Simulation summary

r2SCAN meta-GGA predicts that CdS₃Si in Pc, monoclinic has a formation energy per atom of -0.72 eV/atom.

r2SCAN meta-GGA predicts that O₄RuSr in I4₁/a, tetragonal has a formation energy per atom of -1.81 eV/atom.

HSE06 hybrid DFT gives Cu₂MgSnTe₄ in I4̄2m, tetragonal a computed Eg (direct) of 0.93 eV.

r²SCAN+U predicts that Ni₄O₈Zn in R3̄m, rhombohedral has a shear modulus G of 65 GPa and a Young's modulus (Y) of 166 GPa.

r2SCAN meta-GGA gives ZrV3C in Pnma a net magnetic moment μ of 0.00 μB per atom.

r2SCAN meta-GGA gives Co₂Ga₃La₃ in Cmcm, orthorhombic a shear modulus G of 27 GPa and a Young's modulus (Y) of 69 GPa.

In experiments on Ta2O5 (Pmmm), the volume is 12.73 Å³/atom (diffraction). r2SCAN meta-GGA gives B-Ta2O5 in C2/c a cell volume per atom of 12.0 A^3/atom.

r2SCAN meta-GGA gives Ag₂MgSSe₃Si in Pc, monoclinic a net magnetic moment μ of 0.00 μB per atom.

r2SCAN meta-GGA gives Ce₃Fe₂Ni₇ in R3̄m, rhombohedral a net magnetic moment μ of 0.38 μB per atom.

r²SCAN+rVV10 gives Cl₂Se₂Zr in C2/m, monoclinic a net magnetic moment μ of 0.00 μB per atom.

PBEsol+DMFT at 600 K with a fixed double counting, paramagnetic gives Al₈CaMn₄ in I4/mmm, tetragonal a paramagnetic DMFT band gap of 0.0 eV, a largest DMFT instantaneous on-site magnetic moment (z component) of 2.77 μB and a largest long-lived local moment along one axis in paramagnetic DMFT of 2.21 μB.

r2SCAN meta-GGA gives the (110) surface of AgZn2GaS4 in Pmn21 a surface formation energy of 0.37 J m⁻².

r²SCAN+rVV10 gives ClCrTe in P3m1, trigonal a density ρ of 4.81 g/cm^3, a signed distance to the hull of all other phases (positive above) of 19 meV/atom and an energy of cohesion of 3.46 eV/atom.

spin-polarised G0W0 from r²SCAN+U gives Mg₃NiO₄ in R3̄m, rhombohedral (start: r²SCAN+U) an energy of the lowest unoccupied d state above the CBM (G0W0 from r2SCAN+U) of 0.00 eV.

When Cu4Nb5Si4 (I4/m) is measured, the volume is 14.38 Å³/atom (diffraction). r2SCAN meta-GGA gives Cu₄Nb₅Si₄ in I4/m, tetragonal a cell volume per atom of 14.3 A^3/atom.

r2SCAN meta-GGA predicts that the (001) surface of Ra3Ga2O5F2 in I4/mmm has a VBM depth below vacuum of 3.63 eV.

PBEsol+DMFT at 600 K with a fixed double counting, paramagnetic gives Ti4Ta2C5 in C2/m a paramagnetic DMFT band gap of 0.0 eV, a DMFT mass enhancement 1/Z of 1.08, a DMFT-calculated electronic heat capacity coefficient per f.u. of 9.1 mJ/(mol K²), a largest DMFT instantaneous on-site magnetic moment (z component) of 1.52 μB and a largest long-lived local moment along one axis in paramagnetic DMFT of 0.00 μB.

the RPA on formation and cohesion (on r²SCAN's orbitals) predicts that BaHg₈ in I4/mmm, tetragonal has a RPA atomization energy per atom of 0.84 eV/atom and a ΔEf^RPA of -0.282 eV/atom.

r²SCAN+U+rVV10 gives Cl₂Co₄MgO₁₂Te₄ in C2/c, monoclinic a formation energy per atom of -1.38 eV/atom.

PBEsol+DMFT at 600 K with a fixed double counting, paramagnetic gives LuMnSn₂ in Pbam, orthorhombic (double counting: fixed, kelvin: 600) a paramagnetic DMFT band gap of 0.0 eV, a largest long-lived local moment along one axis in paramagnetic DMFT of 3.24 μB and a largest DMFT instantaneous on-site magnetic moment (z component) of 3.46 μB.

r2SCAN meta-GGA gives V2PtC in P63/mmc a cell volume per atom of 11.7 A^3/atom.

r2SCAN meta-GGA gives GaLa₂Pd in P2₁/m, monoclinic (treated as non-magnetic) a density ρ of 7.04 g/cm^3, an energy of cohesion of 4.42 eV/atom and a density of states at the Fermi level of 0.773 per eV per atom.

AFQMC on cohesion (against r²SCAN) gives CaMg2(PO4)2 in P-3 an auxiliary-field quantum Monte Carlo correction to the cohesive energy of -0.06 eV/atom.

r2SCAN meta-GGA predicts that BPSi₂ in R3m, rhombohedral has a cell volume per atom of 15.8 A^3/atom.

HSE06 hybrid DFT predicts that BaO₈P₂Sr₂ in R3̄m, rhombohedral has a computed band-gap energy of 7.33 eV.

r2SCAN meta-GGA gives a HfMoNb₂(015) slab in Immm, orthorhombic a surface formation energy of 2.40 J m⁻².

rev-vdW-DF2, from the elastic constants predicts that Bi₂S₂Se in Pnma, orthorhombic has a longitudinal elastic wave velocity of the polycrystalline aggregate of 2.73 km s⁻¹, a vt (polycrystal) of 1.56 km s⁻¹ and an elastic Debye temperature of 168 K.

the RPA on formation and cohesion (on r²SCAN's orbitals) gives AsHfPd in P6̄2m, hexagonal a RPA atomization energy per atom of 5.06 eV/atom.

HSE06 hybrid DFT gives CuInMg₂Se₄ in Cm, monoclinic a computed band-gap energy of 1.03 eV.

r²SCAN+rVV10 predicts that KPRu in P4/nmm, tetragonal has a cell volume per atom of 27.1 A^3/atom.

r2SCAN meta-GGA predicts that the (001) surface plane of strontium tellurite (SrTeO₃) in P2₁/m, monoclinic has a surface formation energy of 0.18 J m⁻².

When GaAs (F-43m) is measured, the cohesive energy is 3.35 eV per atom (Born-Haber cycle). AFQMC on cohesion (with the RPA's size correction) predicts that wurtzite GaAs in P63mc has a cohesive energy from auxiliary-field quantum Monte Carlo of 3.387 eV/atom and a relative correlation contribution to the cohesive energy of 49 %.